With r2SCAN, we obtain for Mo3InC2 (space group P63/mmc) a mass density of 8.925 g/cm3, an average nearest-neighbour interatomic distance of 2.258 angstrom, a length of lattice vector a of 3.103 angstrom, a lattice parameter c of 19.04 angstrom and an average distance from the In site to its 12 nearest neighbors of 3.047 angstrom.

With r2SCAN, we obtain for H6FeO3F3 (space group R3m) (remark: not the ground state) an onset energy of strong light absorption (abs. coeff. 10/μm) of 3.124 eV, a reflectance R at λ = 589 nm of 5.245 %, a refractive index at 589 nm of 1.594, an optical constant k at λ = 589 nm of 0.000, a refractive index at 193 nm of 1.603 and an optical constant k at λ = 193 nm of 0.262.

With r2SCAN+D3(BJ), we obtain for NbW3S7Se (space group P3m1) (+0.75% isotropic strain within the (0001) plane) a density of states within about 0.4 eV of the Fermi energy of 0.203 states/eV per atom.

With HSE06, we obtain for Ca5MgTe5S (space group Cm) (+1.5% isotropic strain within the (100) plane) a length of lattice vector a of 7.596 angstrom, a b-axis length of 13.33 angstrom, a lattice parameter c of 7.748 angstrom, a mass density of 4.051 g/cm3, an average nearest-neighbour interatomic distance of 2.959 angstrom and a minimum first-shell coordination distance d_min of Ca of 2.960 angstrom.

With PET-OMAD-S (machine-learned potential), we obtain for Sc5GaAs6 (space group P4/mmm) a lowest zone-center optical phonon frequency (negative if imaginary) of 35.60 cm-1.

With PBEsol, we obtain for ReRu3 (space group P63/mmc) a polycrystalline shear modulus in the Voigt-Reuss-Hill approximation of 223.6 GPa, a VRH Young's modulus of 556.8 GPa, a second-order elastic constant C11 of 647.1 GPa, a second-order elastic constant C12 of 221.8 GPa, a second-order elastic constant C13 of 199.2 GPa and a second-order elastic constant C33 of 743.1 GPa.

Calculations on CaZn2S3 (space group C2/m) with HSE12 yield a theoretical band gap of 2.99 eV.

With M06-SX, we obtain for HNiOCl (space group Cm) (spin-parallel state) a magnetic moment of 0.50 Bohr magnetons per atom.

With HSE06+D3(BJ), we obtain for C4H20B4Br2N2O6 (space group P-1) (P = 3 GPa) a theoretical direct gap E_g,dir of 5.020 eV, a polycrystalline shear modulus in the Voigt-Reuss-Hill approximation of 9.75 GPa, a VRH Young's modulus of 26.27 GPa and a Hill-averaged Poisson ratio of 0.347.

Calculations on LaIrRhPt3 (space group Imma) with PBEsol yield a density of states within about 0.4 eV of the Fermi energy of 0.753 states/eV per atom, a polycrystalline shear modulus in the Voigt-Reuss-Hill approximation of 93.87 GPa, a VRH Young's modulus of 245.4 GPa, a Hill-averaged Poisson ratio of 0.307, a polycrystalline longitudinal elastic wave velocity v_l of 4.613 km/s and a shear sound speed (polycrystalline) of 2.435 km/s.

With PBEsol, we obtain for MgAg2TeSe4 (space group Imma) (+0.5% isotropic strain within the (010) plane) a density of states within about 0.4 eV of the Fermi energy of 0.342 states/eV per atom, a strain energy of 0.272 meV/atom and a half-trace of the in-plane stress tensor (compression negative) of 0.418 GPa.

Calculations on rock salt CdTe (under uniaxial strain of +1.6% in the [001] direction) with SCAN yield a density of states within about 0.2 eV of the Fermi energy of 0.431 states/eV per atom and a mean carrier speed at the Fermi energy of 5.298 10⁵ m/s.

With r2SCAN, we obtain for Ba3BiAs4 (space group Immm) (under uniaxial strain of +2.25% in the [001] direction) a strain energy of 2.344 meV/atom and a uniaxial stress (tension positive) of 1.040 GPa.

With MVS, we obtain for cubic Ba2BiTaO6 (P = 10 GPa) a theoretical band gap of 2.58 eV. When Ba2BiTaO6 (R-3) is measured, the band gap is 3.2 eV (film, 40 nm, optical absorption).

With MACE-MPA-0 (machine-learned potential), we obtain for EuCd2 (space group Imma) a ΔH_f of -0.35 eV atom⁻¹.

Calculations on Ba2ZrS2Te2 (space group I4/mmm) (-1.5% uniaxial strain along [001]) with PBE0-1/3 yield a theoretical direct gap E_g,dir of 1.681 eV.

With WC, we obtain for SrNi2P2 (space group I4/mmm) (+1.2% biaxial strain in the (110) plane) a density of states within about 0.2 eV of the Fermi energy of 0.638 states/eV per atom.

With PBEsol, we obtain for Nb4Pb3 (space group I4/mmm) a mean atomic volume of 20.6 Å³/atom.

With HSE06, we obtain for Mg2In4AlZnSn4 (space group I222) (remark: doubtful) a density of states within about 0.4 eV of the Fermi energy of 0.310 states/eV per atom.

Calculations on W2ZrS5Te (space group P3m1) with GFN1-xTB (tight binding) (remark: doubtful: it relaxed to a cell whose proportions differ from the given one's by over 8%) yield a K_0 of 62 GPa.

With r2SCAN, we obtain for Ti3FePdNi3 (space group P4mm) (remark: doubtful) a mean atomic volume of 13.3 Å³/atom.

Calculations on La2SbBr2 (space group P-3m1) with r2SCAN+D3(BJ) yield a mean atomic volume of 34.7 Å³/atom.

Calculations on TiGa3 (space group Pm-3m) with SCAN yield a density of states within about 0.2 eV of the Fermi energy of 0.526 states/eV per atom and a mean carrier speed at the Fermi energy of 5.923 10⁵ m/s.

With PET-OMat-S+D3(BJ) (machine-learned potential), we obtain for C4H3N3 (space group Pc) (P = 1.5 GPa) a mean atomic volume of 9.8 Å³/atom. Experiment gives C4H3N3 (Pc) at ambient pressure a volume of 10.74 Å³/atom (158 K, diffraction).

With r2SCAN, we obtain for SrCaAgMg (space group P-1) a mean atomic volume of 31.7 Å³/atom.

Calculations on tetragonal WO3 (space group P4/ncc) (+3.6% uniaxial strain along [100]) with optB88-vdW yield a hole conductivity effective mass (directional harmonic mean) of 1.585 m0.

Calculations on Zn3CdHgSeTe4 (space group Pm) (+1.5% uniaxial strain along [010]) with HSE06 yield a theoretical direct gap E_g,dir of 0.767 eV.

Calculations on K2Cu2CrTe4 (space group C2/m) with PBEsol yield a ΔH_f of -0.44 eV atom⁻¹.

With optB88-vdW, we obtain for CsRbBrI (space group P4/mmm) (under uniaxial strain of -3% in the [100] direction) (remark: without LO-TO splitting) a maximum zone-center phonon frequency (no LO-TO splitting) of 96 cm-1.

With OFR2, we obtain for fcc Ni (under uniaxial strain of +1.5% in the [111] direction) a mean atomic volume of 10.5 Å³/atom. Experiment gives unstrained Ni (Fm-3m) a volume of 10.94 Å³/atom (diffraction).

With r2SCAN, we obtain for Mn2FePd6 (space group Fmmm) (remark: not the ground state) a density of states within about 0.2 eV of the Fermi energy of 0.479 states/eV per atom, an electron spin polarization in an energy window around E_F of -47.79 % and a highest spin moment of any atom of 4.008 μB.

With PBEsol, we obtain for Sc3Ir2Hg3 (space group P-62m) (keeping the Sc3Ir2Ag3 lattice) a K_0 of 150 GPa.